1. Li2TaNbO6 (Amm2), (010) surface, 10.0 Å film: LDA ionisation energy 7.75 eV
2. C$_5$Ta$_2$Zr$_3$ (C2/m), W$_{Zr}$ center (site 2 of 2), site fraction 1/9: PET-MAD-S 1.6 (machine-learned potential) substitution energy E$_{sub}$ 2.73 eV
3. O$_9$Pb$_3$Ti$_2$Zr (P4mm), F$_{O}$ center (site 6 of 6), site fraction 1/18: r2SCAN (remark: doubtful) net magnetic moment of the simulation cell (spin only) 0.250 Bohr magnetons, highest spin moment of any atom 0.100 Bohr magnetons
4. Al4P2AsSb (Pmm2), S substituting for As, 1 in 4: PBE calculated gap between the highest occupied and lowest unoccupied levels 0.000 eV
5. Hf3Ti3C2N4 (Cm), neutral C vacancy (next to 4 Hf and 2 Ti), 36-atom cell: r2SCAN DOS within ~0.4 eV of E$_F$ 0.326 states/eV per atom
6. N$_5$Nb$_2$Ti$_3$ (I4/mmm): PBEsol a-axis lattice constant 3.025 Å, unit cell dimension c 21.46 Å, density 6.758 g cm⁻³, average nearest-neighbor distance 2.102 Å, minimum atomic pair distance r$_{min}$ 2.035 Å
7. C$_2$NbTi (P4/mmm), Ti$_{Nb}^{0}$ center, 32 atoms per supercell, pure elements as reference: r2SCAN (remark: doubtful) formation energy -0.65 eV
8. Cu$_3$Si (tricopper silicide) (I4/mmm), (1 0 0) face, 7.2 Å slab: revPBE (remark: doubtful: it includes the strain energy of another functional's geometry) specific surface energy 1.11 J m-2
9. orthorhombic Mo3ReS8 (Pmm2), Br substitutional on S (site 1 of 4), Br doping level: 6.25%: PBE+D3(BJ) a-axis lattice constant 3.136 Å, unit-cell edge length b 12.18 Å, unit cell dimension c 5.460 Å, mean distance between the dopant and its 3 nearest neighbours 2.619 Å, volumetric strain based on volume per atom 1.192 %
10. AlAs$_3$In$_2$ (Cm): LDA mean atomic volume 25.8 A^3/atom
11. As$_6$GaIn$_5$ (Cm): PBE heat of formation -0.25 eV atom⁻¹
12. NaNO$_2$ (sodium nitrite) (Imm2), (0 1 0) face, 8.1 Å slab: PBE0@PBE calculated direct band gap 4.570 eV [experimental value: bulk NaNO2 (Imm2): optical gap 3.22 eV (77 K, optical absorption onset)]